When Cu2As [P4/nmm] is calculated with PBEsol, the volume is 13.8 Å³ per atom. In the lab, it shows a volume of 14.21 Å³/atom (diffraction). We ran MACE-MPA-0 (machine-learned potential) on Ti₂IrPdSi₄ [Pm] (biaxially strained by +1.5% in the (001) plane) and found that its volume is 14.3 Å³ per atom. When TaNbC [P3m1] (-1% [11̄00] uniaxial strain) is calculated with PBEsol, the volume is 13.6 Å³ per atom. We ran PBE on MgZn4O5 [Imm2] and found that its volume is 12.3 Å³ per atom. We ran PBEsol on Mo₆CoAg [Pm3̄] (biaxially strained by -0.8% in the (001) plane) and found that its volume is 14.7 Å³ per atom. When SnGeSi4 [P3m1] (-1.5% uniaxial strain along [1-100]) is calculated with MACE-MPA-0 (machine-learned potential), the volume is 23.1 Å³ per atom. When La2YAlO6 [P3m1] is calculated with MACE-MPA-0 (machine-learned potential), the volume is 14.2 Å³ per atom. We ran PBE+D3(BJ) on WMo2ReSe8 [Pmm2] (+2% biaxial strain in the (010) plane) and found that its volume is 20.2 Å³ per atom. When ordered Sb₂S₁.₅Se₁.₅ [Pm] (biaxially strained by +1.2% in the (001) plane) is calculated with PET-OMAD-S+D3(BJ) (machine-learned potential), the volume is 23.5 Å³ per atom. We ran r²SCAN+SOC on Cu3Au-type PdCu₃ (biaxially strained by +1% in the (111) plane) and found that its volume is 12.5 Å³ per atom. Experiment gives unstrained PdCu3 (Pm-3m) a volume of 12.56 Å³/atom (diffraction). When SrCaC2O6 [Pmc21] (+0.75% biaxial strain in the (001) plane) is calculated with CHGNet 0.3.0 (machine-learned potential), the volume is 12.9 Å³ per atom. When unstrained SrCaC2O6 (Pmc21) is measured, the volume is 12.24 Å³/atom (diffraction). When ordered Hf₀.₂₅Ti₀.₇₅ [P4/mmm] is calculated with AM05, the volume is 17.9 Å³ per atom. We ran Stillinger-Weber (force field) on cubic GaN and found that its volume is 11.5 Å³ per atom. As measured, GaN (P63mc) has a volume of 11.52 Å³/atom (diffraction). When CdSiN₂ [P6̄m2] is calculated with PBE, the volume is 13.1 Å³ per atom. When Zr5Al2C3 [R-3m] (+1% biaxial strain in the (0001) plane) is calculated with PBEsol, the volume is 16.4 Å³ per atom. When Ge₂Sb₂S₅ [Cm] is calculated with PBEsol, the volume is 22.4 Å³ per atom. When W₂TeS₆O₃ [Cmmm] is calculated with PBE, the volume is 23.3 Å³ per atom. When CsCaH₃ [Pm3̄m] (biaxially strained by -1% in the (111) plane) is calculated with CHGNet 0.3.0 (machine-learned potential), the volume is 19.6 Å³ per atom. When Ga3AlAsP2Sb [Amm2] is calculated with r²SCAN, the volume is 22.9 Å³ per atom. We ran PBE+D3(BJ) on Re2SeTe3 [P3m1] and found that its volume is 23.1 Å³ per atom. We ran LDA on BaSrZr₂O₆ [Pmm2] (-1.2% [001] uniaxial strain) and found that its volume is 14.0 Å³ per atom. We ran PBEsol on Zn₂PH [P6̄m2] and found that its volume is 15.8 Å³ per atom. When Mn2As3O10 [P21/m] is calculated with PBE+U, the volume is 14.0 Å³ per atom. We ran PBEsol+D3(BJ) on PbCdS₂ [R3̄m] and found that its volume is 21.7 Å³ per atom. When Li₃Ag₃Sn₂ [Pmm2] (biaxially strained by -2% in the (001) plane) is calculated with r²SCAN, the volume is 17.6 Å³ per atom. We ran PBEsol on CdCoO2 [R-3m] (+3.6% biaxial strain in the (0001) plane) and found that its volume is 11.2 Å³ per atom. We ran PBE+D3 on GaP [R3̄m] and found that its volume is 21.0 Å³ per atom. Experimentally, GaP (F-43m) has a volume of 20.24 Å³/atom (diffraction). We ran PET-OMat-S (machine-learned potential) on BaCaMg₄Bi₄ [P2/m] and found that its volume is 33.1 Å³ per atom. We ran r²SCAN on LaIr₃ [R3̄m] (+2% [11̄00] uniaxial strain) and found that its volume is 18.7 Å³ per atom. We ran r²SCAN on Rb₂PtF₆ [P3̄m1] and found that its volume is 16.2 Å³ per atom. We ran PET-OMAD-S (machine-learned potential) on SrMg₂As₂ [P3̄m1] and found that its volume is 24.6 Å³ per atom. We ran CHGNet 0.3.0 (machine-learned potential) on Cs₂Ag₄Cl₄IBr [Pm] and found that its volume is 33.7 Å³ per atom.